Simulation summary

Calculations on rosiaite-type strontium metaantimonate with HSE06 yield a calculated bandgap of 4.88 eV. When it is measured, the band gap is 5.0 eV (powder, optical). With HSE06, we obtain for SnMgBi₂O₆ (R3, No. 146) a calculated bandgap of 4.24 eV. Calculations on yttrium phosphate (P2₁/c, No. 14) with HSE06 yield a calculated bandgap of 7.63 eV. Experimentally, YPO4 (I41/amd) has a band gap of 8.1 eV. Calculations on HfZr7Mo8O32 (I-42m) with r2SCAN+U yield a calculated bandgap of 2.79 eV. With HSE06, we obtain for LiNaGe₄O₉ (Pca2₁, No. 29) a calculated bandgap of 4.81 eV. With HSE06, we obtain for Tl₃CsSe₂ (C2/m, No. 12) a calculated bandgap of 1.15 eV. With r²SCAN, we obtain for CaGeP₂O₈ (C2/c, No. 15) a calculated bandgap of 5.17 eV. With HSE06, we obtain for CdAg₂GeSe₂S₂ (C2, No. 5) a calculated bandgap of 1.30 eV.